Be4O2(CON2) (space group Amm2, no. 38); DFT-r2SCAN; volume per atom 7 Å3/atom
Y2ZnGeO6 (space group Cc, no. 9); DFT-r2SCAN; volume per atom 12 Å3/atom
ordered In0.8Al0.2P (space group I-4, no. 82); DFT-r2SCAN; volume per atom 25 Å3/atom
HfSbSiSe6 (space group P-1, no. 2); r2SCAN+rVV10; volume per atom 27 Å3/atom
Sc3B4C (space group C2/m, no. 12); DFT-r2SCAN; volume per atom 11 Å3/atom
IrPtSnSiSb (space group Pc, no. 7), non-spin-polarized; r2SCAN+rVV10; volume per atom 20 Å3/atom
Sc2Zr4O8Se2S (space group P3m1); r2SCAN+rVV10; volume per atom 14 Å3/atom
KFe4O8 (space group I4/m); DFT-r2SCAN; volume per atom 11 Å3/atom
CuMgMnGaO4 (space group I-4, no. 82); HSEsol; volume per atom 12 Å3/atom
SrNbVO6 (space group P21/c, no. 14); DFT-r2SCAN; volume per atom 14 Å3/atom
Cu3Mo2O9 (space group P-1, no. 2); r2SCAN+U+rVV10; volume per atom 13 Å3/atom [lab value: Cu3Mo2O9 (Pna21): volume 13.74 Å³/atom (diffraction)]
Er2Mn3Rh4B6 (space group R-3m, no. 166); DFT-r2SCAN; volume per atom 12 Å3/atom
IrN2O7 (space group Cm, no. 8); r2SCAN+rVV10; volume per atom 14 Å3/atom
Ni2Sb2Se5 (space group Cm, no. 8); r2SCAN+rVV10; volume per atom 22 Å3/atom
Ni3ZrO5 (space group P3); r2SCAN+U; volume per atom 10 Å3/atom
Ti3MoN5 (space group Cmcm, no. 63); DFT-r2SCAN; volume per atom 10 Å3/atom
Ni6GeO8 (space group Fm-3m, no. 225); r2SCAN+U; volume per atom 10 Å3/atom
Sr3MoTe5 (space group I4/mcm, no. 140); DFT-r2SCAN; volume per atom 35 Å3/atom
K2NbSe3 (space group C2/m, no. 12); r2SCAN+rVV10; volume per atom 27 Å3/atom
MgZnScAlS5 (space group P3m1, no. 156); DFT-r2SCAN; volume per atom 20 Å3/atom
Cs2PtI4Cl2 (space group C2/m); DFT-r2SCAN; volume per atom 40 Å3/atom
Mg2HgZnTe4 (space group I-4); r2SCAN+rVV10; volume per atom 32 Å3/atom
MnFeGa2 (space group P-1, no. 2); DFT-r2SCAN; volume per atom 14 Å3/atom
Ba2CuCoN2 (space group Pbcm); DFT-r2SCAN; volume per atom 21 Å3/atom
MgNpRuO6 (space group P-1, no. 2); DFT-r2SCAN; volume per atom 12 Å3/atom
BiRuTaO7 (space group P1), no spin; r2SCAN+rVV10; volume per atom 12 Å3/atom
K2BaBi3MnFe5O15 (space group Pmmn, no. 59); DFT-r2SCAN; volume per atom 13 Å3/atom
Sc6MnNi (space group Pmc21, no. 26); DFT-r2SCAN; volume per atom 21 Å3/atom
Sc6Co8Ir8Si7 (space group Fm-3m); DFT-r2SCAN; volume per atom 14 Å3/atom
KBaBi2CrTc3O12 (space group R3, no. 146); DFT-r2SCAN; volume per atom 13 Å3/atom
Y2ZrN2S2 (space group Cmce, no. 64); r2SCAN+rVV10; volume per atom 18 Å3/atom
NiSe4 (space group C2/c, no. 15); r2SCAN+rVV10; volume per atom 22 Å3/atom